Formula, Space group, lab value, Theory, Remark, Calculated E_gap [eV]
Cs2Sr3Ti4O11F2, I4/mmm, -, HSE06, -, 2.97
Ce4PtO9, Fmmm, -, HSE06, -, 2.08
Al6ScBC6, "R-3m, No. 166", -, GW (G₀W₀@r²SCAN), -, 1.56
PbSnO3, R-3, "PbSnO3 (Fd-3m): band gap = 2.8 eV (powder, UV-vis diffuse reflectance)", HSE06, -, 4.31
GaBeCuSe3, "Cm, No. 8", -, HSE06, -, 1.78
Ta4InSe8, "R3m, No. 160", -, HSE06, -, 0.74
barium orthothiosilicate, "Pnma, No. 62", -, r2SCAN, -, 3.54
Ni3SnGe, Pnma, -, r2SCAN, -, 0.00
La2TlO2, "I4/mmm, No. 139", -, PBEsol, -, 0.00
Bi2Sr4O, "I4/mmm, No. 139", -, r²SCAN+rVV10, -, 1.23
Al3GaO6, "Ia-3, No. 206", "Al3GaO6 (alloy, R-3c): band gap = 7.88 eV (film, XPS energy-loss onset)", HSE06, -, 6.23
NbTeSI2, "P-1, No. 2", -, G0W0 with spin-orbit coupling, -, 1.80
Sc4Ti3WN8, Pmmn, -, r2SCAN, -, 0.00
CrTaO4, I41md, "CrTaO4 (alloy, P42/mnm): band gap = 2.82 eV (UV-vis diffuse reflectance)", HSE06, -, 4.00
Ba4Sb2O, "I4mm, No. 107", -, HSE06, -, 1.20
In2Ca3Si3O12, "Ia-3d, No. 230", -, HSE06, -, 5.66
In2Sr9As6Te3, "C2/m, No. 12", -, HSE06, -, 1.42
chalcopyrite CuBSe2, "I-42d, No. 122", -, r²SCANh, -, 2.30
Al35SbB12N48, P1, -, HSE06, -, 3.13
chalcopyrite magnesium germanium diphosphide, -, "MgGeP2 (sphalerite, F-43m): band gap = 2.0 eV", r²SCAN+rVV10, -, 1.65
HfB2O5, P21/c, -, HSE06, -, 6.29
CdMgSr2As2Se, "P2/m, No. 10", -, r2SCAN, -, 1.58
Eu2B2O5, "P2_1/c, No. 14", -, HSE06, -, 2.21
BiGa26As27, "F-43m, No. 216", -, r²SCANh, -, 0.26
Ba3SrCaO9, "P4/nmm, No. 129", -, HSE06, -, 4.01
KTmZrSe4, P-1, -, HSE06, 4f levels left out, 1.95
Al3GaTe5, "R32, No. 155", -, DD-RSH-CAM with spin-orbit coupling, -, 1.62
AgZn2InS4, I-4, Ag0.5In0.5ZnS2 (alloy): optical gap = 1.95 eV (solid solution of ZnS and AgInS2), HSE06, -, 2.10
LiGaSe2, Pna21, "band gap = 3.34 eV (single crystal, 298 K)", an optimally tuned hybrid with spin-orbit coupling, -, 3.89
molybdenum tetraboride, "R-3m, No. 166", -, r²SCAN+rVV10, -, 0.00
RuY12Ge8Si3, "Amm2, No. 38", -, r2SCAN, -, 0.00
V5Cr2Al5O18, "P-3, No. 147", -, HSE06, -, 2.58